Calculated properties

At the DFT (PBEsol) level, Ag2CoCu2 (space group P3m1) (P = 16 GPa) shows a magnetization M of 0.2 μB/atom.

According to DFT (LDA), Heusler Fe2MnSi has a magnetization M of 0.8 μB/atom. Experiment gives it a saturation moment per atom of 0.44 μB (L2_1).

According to hybrid DFT (HSE06), Li7Ni (space group Fm-3m) (with the lattice vectors of NiAg7) has a magnetization M of 0.1 μB/atom.

According to HISS, Fe2OSe3Zn2 (space group C222) has a magnetization M of 0.0 μB/atom.

At the vdW-DF-cx level, CuO3Se (space group P-1) (with the lattice vectors of AgSeO3) shows a magnetization M of 0.1 μB/atom. As measured, unstrained CuO3Se (Pnma) has a saturation moment per atom of 0.16 μB (powder, SQUID magnetometry in 1 T).

At the DFT (r2SCAN) level, Cu2Ti3Zn (space group P4/mmm) (with the lattice vectors of Sc3Cu2Zn) shows a magnetization M of 0.5 μB/atom.

At the DFT (PBEsol) level, NiZrF6 (space group Fm-3m) (+0.75% biaxial strain in the (001) plane) shows a magnetization M of 0.2 μB/atom.

At the BEEF-vdW level, CoCuRh4Ti6 (space group I4/mmm) (remark: doubtful) shows a magnetization M of 0.1 μB/atom.

According to AM05, ordered TiSi0.25Ge0.75 (space group Cm) (with the lattice vectors of Sn4SiGe3) has a magnetization M of 0.2 μB/atom.

According to r²SCAN+SOC, full-Heusler Co2GaMn has a magnetization M of 1.1 μB/atom. As measured, it has a saturation moment per atom of 1.012 μB (L21 full Heusler (Cu2MnAl type), magnetometry).

According to AM05+U, LuMn2Sb2 (space group P-3m1) has a magnetization M of 0.0 μB/atom.

At the optB86b-vdW level, MnNi5 (space group Cmmm) shows a magnetization M of 1.0 μB/atom.

According to DFT (PBEsol), Co4GaY (space group F-43m) (ε_[001] = -3%, uniaxial) has a magnetization M of 0.7 μB/atom. Measurements on unstrained Co4GaY (alloy, P6/mmm) find a saturation moment per atom of 0.7167 μB (4 K, magnetisation to 9 T).

According to r²SCAN+rVV10, F6FeFr (space group R-3m) (with the lattice vectors of FrRuF6) has a magnetization M of 0.4 μB/atom.

According to WC, AlCoIrTi (space group F-43m) has a magnetization M of 0.2 μB/atom.

At the DFT (r2SCAN) level, Al2Fe3Ga (space group P4/mmm) (-3.6% biaxial (001) strain at constant perpendicular cell length) (remark: doubtful: it relaxed to a cell whose proportions differ from the given one's by over 8%) shows a magnetization M of 0.6 μB/atom.

According to mBEEF, Mn4ScTi (space group F-43m) ((111) plane strained biaxially by -1%) (remark: doubtful) has a magnetization M of 0.5 μB/atom.

According to DFT (r2SCAN), Co3IrNi (space group Cm) has a magnetization M of 1.5 μB/atom.

According to LAK, Ni7Ru (space group Fm-3m) has a magnetization M of 0.9 μB/atom.

According to MS1, FeO3V (space group R3) has a magnetization M of 0.2 μB/atom. As measured, FeO3V (phase not stated) has a saturation moment per atom of 0.03 μB (4.2 K, at 11 kG, weak net moment, vibrating coil magnetometer).

According to MS0, CuO3Sn (space group Pmma) has a magnetization M of 0.2 μB/atom.

At the AM05 level, CdO6RuSr2 (space group C2/m) shows a magnetization M of 0.2 μB/atom.

According to HSE03, AlLa2O6Ru (space group R-3) has a magnetization M of 0.1 μB/atom.

At the DFT (PBEsol) level, FeLaMnSi2 (space group I-4m2) shows a magnetization M of 0.5 μB/atom.